Formula  Space group  System  experiment  Theory  Volume [Å³/atom]
C7H9N  Fdd2  at 1 GPa  C7H9N (Fdd2) at ambient pressure: volume = 9.48 Å³/atom (120 K, diffraction)  r2SCAN+D3(BJ)  8
Li<sub>2</sub>CdSTe  P3m1  +3% (0001) biaxial strain  -  PET-OMat-S (machine-learned potential)  24
PdSn<sub>6</sub>  P4/mmm  -  -  r2SCAN  25
KTlO  C2/m  -  volume = 23.41 Å³/atom (diffraction)  PBEsol  23
C<sub>6</sub>Cl<sub>2</sub>N<sub>2</sub>S<sub>4</sub>  P2<sub>1</sub>/c  -1.2% (001) biaxial strain  unstrained C6Cl2N2S4 (P21/c): volume = 16.90 Å³/atom (293 K, diffraction)  r2SCAN+D3(BJ)  16
C<sub>17</sub>H<sub>15</sub>NO<sub>4</sub>  P1  +2% (001) biaxial strain  unstrained C17H15NO4 (P1): volume = 10.02 Å³/atom (293 K, diffraction)  rVV10  9
Sr<sub>4</sub>Ir<sub>4</sub>Ga<sub>2</sub>SiGe  I4mm  uniaxial [100] strain of +2.4%  -  PBEsol  23
PdTeO<sub>3</sub>  P2<sub>1</sub>/m  +2% (001) biaxial strain  -  rev-vdW-DF2  15